Simulation summary

| Formula | Symmetry | Case | Theory | Mean atomic volume [Å3/atom] | measured |
|---|---|---|---|---|---|
| AlPSSe3 | No. 1 | - | DFT (PBEsol) | 25 | - |
| LaLuY2O6 | No. 6 | uniaxial strain ∥ [100]: +0.5% | DFT (PBEsol) | 14 | - |
| TaRu3 | No. 194 | - | r2SCAN meta-GGA | 15 | - |
| Na3N | No. 221 | - | HISS | 26 | volume = 26.37 Å³/atom (293 K, diffraction) |